AgAsO3 in C2/c by DFT-PBE -> volume 15.9 Å³ per atom [observed: AgAsO3 (Pca21): volume 13.57 Å³/atom (diffraction)]
MnP-type PdSi by WC -> density of states within about 0.4 eV of the Fermi level 0.269 states/eV per atom